{"formula": "AuAlSiSe4", "sg": "#82", "xc": "vdW-DF3-opt1", "lowest optical phonon at the zone centre (negative if imaginary) [cm⁻¹]": 35.01}
{"formula": "LaCu2Ge2", "sg": "#139", "xc": "HISS+SOC", "calculated band gap [eV]": 0.00}
{"formula": "RbHS", "sg": "#11", "xc": "hybrid DFT (HSE06)", "calculated smallest direct gap [eV]": 4.238}
{"formula": "HfTaCS", "sg": "#187", "xc": "DFT (PBEsol)", "bulk modulus [GPa]": 210}
{"formula": "Pb5SSe3Te", "sg": "#107", "case": "uniaxial [001] strain of -2.25%, laterally clamped", "xc": "GFN1-xTB (tight binding)", "lowest optical phonon at the zone centre (negative if imaginary) [cm⁻¹]": -72.48}
{"formula": "Rh2As2SeS", "sg": "#6", "xc": "DFT (r2SCAN)", "density [g/cm³]": 7.351, "mean distance to the nearest neighbour [Å]": 2.393, "mean distance from S to its 4 nearest neighbours [Å]": 2.429, "mean distance from Se to its 4 nearest neighbours [Å]": 2.472}
{"formula": "Nb2CuCS2", "sg": "P3m1", "case": "-1.5% biaxial strain in the (11-20) plane, other dimensions held", "xc": "PET-OMat-S (machine-learned potential)", "energy relative to the unstrained cell [meV/atom]": 8.028, "mean in-plane stress, positive in tension [GPa]": -5.925}
{"formula": "Ta2Ru2VN5", "sg": "#187", "xc": "HISS", "density of states within about 0.2 eV of the Fermi level [states/eV per atom]": 0.477}
{"formula": "Hf4ZnSnN2", "sg": "P-6m2", "xc": "hybrid DFT (HSE06)", "remark": "doubtful: it includes the strain energy of another functional's geometry", "energy of formation [eV per atom]": -1.02}
{"formula": "CaAl2Si2O8", "sg": "#147", "xc": "r2SCAN+rVV10", "volume [Å³ per atom]": 12.7, "observed": "CaAl2Si2O8 (P-1): volume = 12.86 Å³/atom (diffraction)"}
{"formula": "HgZn3Se4", "sg": "P3m1", "xc": "DFT (PBEsol)", "shear modulus (Hill average) [GPa]": 23.02, "Young's modulus (Hill average) [GPa]": 61.20, "elastic constant C11 [GPa]": 88.94, "elastic constant C12 [GPa]": 45.36, "elastic constant C13 [GPa]": 38.85}
{"formula": "Ba3SiSe2S2O", "sg": "Cm", "xc": "MACE-MPA-0 (machine-learned potential)", "energy of formation [eV per atom]": -1.85}
{"formula": "MgZnRb2F6", "sg": "#225", "xc": "DFT (PBEsol)", "bulk modulus [GPa]": 75}
{"formula": "Mg2Zn3STe4", "sg": "#160", "xc": "DFT (PBEsol)", "elastic Debye temperature [K]": 208.8}
{"formula": "MgPbCdSnTe4", "sg": "#10", "xc": "MACE-MPA-0 (machine-learned potential)", "lowest optical phonon at the zone centre (negative if imaginary) [cm⁻¹]": 30.86}
{"formula": "Ga3P2As", "sg": "#44", "case": "keeping the Al3P2As lattice", "xc": "HSE12s", "calculated smallest direct gap [eV]": 2.308}
{"formula": "CaPb2F6", "sg": "#71", "xc": "r2SCAN+rVV10", "calculated band gap [eV]": 4.79}
{"formula": "1T-GeTe2", "xc": "BEEF-vdW", "lowest optical phonon at the zone centre (negative if imaginary) [cm⁻¹]": 91.45}
{"formula": "AuGa2AlAs4", "sg": "I-42m", "xc": "DFT (PBEsol)", "volume [Å³ per atom]": 23.0}
{"formula": "ZnGeSb", "sg": "P-3m1", "xc": "DFT (r2SCAN)", "energy of formation [eV per atom]": 0.07}
{"formula": "TiAgCu2", "sg": "#225", "xc": "PET-OMAD-S (machine-learned potential)", "lowest optical phonon at the zone centre (negative if imaginary) [cm⁻¹]": 151.6}
{"formula": "YScIn2N4", "sg": "P2/m", "xc": "TM", "mean electron mass [electron masses]": 0.23}
{"formula": "GeIn4STe6", "sg": "#164", "xc": "r2SCAN+rVV10", "remark": "without LO-TO splitting", "top optical phonon [cm⁻¹]": 201}
{"formula": "Rb2Be2BrCl5", "sg": "#8", "xc": "DFT (r2SCAN)", "energy of formation [eV per atom]": -1.89}